Ga7PAs6 in R3, #146 by r²SCAN → formation energy -0.47 eV per atom
VSe in P63/mmc, #194 by GGA-PBE (remark: not the ground state) → formation energy -0.50 eV per atom
GaScN2 in P3m1, #156 by GGA-PBEsol → lowest optical phonon at the zone centre (negative if imaginary) 146.0 cm⁻¹, mean electronic relative permittivity 6.605, long-wavelength refractive index (mean over directions) 2.570, birefringence (extraordinary less ordinary index) -0.039
cubic NbSrO3, [111] axis strained uniaxially by +2.4% by SCAN → calculated band gap 0.00 eV
Sn in Fm-3m by MACE-MPA-0 (machine-learned potential) → volume 27.5 Å³ per atom [observed: Sn (I41/amd): volume = 27.05 Å³/atom (diffraction)]
BAl2PAs2 in Imm2, #44 by GGA-PBE (remark: doubtful) → mean electronic relative permittivity 10.36, long-wavelength refractive index (mean over directions) 3.219
Nb2AsP in Imm2, +2% biaxial strain in the (001) plane, other dimensions held by TPSS (remark: doubtful) → density of states within about 0.2 eV of the Fermi level 0.186 states/eV per atom
8H-SiC, initial space group P63mc by non-SCC DFTB (tight binding) → volume 10.5 Å³ per atom [observed: volume = 10.34 Å³/atom (8-layer polytype, diffraction)]
ferroelectric LiTaO3 in R3c, +2.4% biaxial strain in the (0001) plane by r²SCAN → energy relative to the unstrained cell 8.710 meV/atom, mean in-plane stress, positive in tension 5.304 GPa
NbZrTi2Ge2Si6 in C222, #21, (010) in-plane biaxial strain of +1.6% by PET-OMat-S (machine-learned potential) → energy relative to the unstrained cell 6.557 meV/atom, mean in-plane stress, positive in tension 4.087 GPa
SnSSe in P3m1, #156, fixed ZrSSe cell by PBE+D3(BJ) → elastic constant C33 42.30 GPa, elastic constant C44 12.38 GPa
Ge3Sc2Se3Te3 in C2/m, #12 by GLLB-SC → calculated band gap 0.96 eV
γ''-FeN, [110] axis strained uniaxially by +0.8% by GGA-PBE → volume 9.5 Å³ per atom [observed: unstrained FeN (F-43m): volume = 9.99 Å³/atom (diffraction)]
tetragonal TiBaO3, (110) in-plane biaxial strain of +2.4% by GGA-PBE → strain normal to the (110) plane -1.095 %
ZnCuO2 in P3m1, #156 by r²SCAN → density of states within about 0.2 eV of the Fermi level 0.637 states/eV per atom, mean Fermi velocity 2.246 10⁵ m/s
Sn5S9Se, nanosheet, both in-plane lattice constants changed by +1% by GGA-PBE (remark: doubtful) → ionization potential 6.38 eV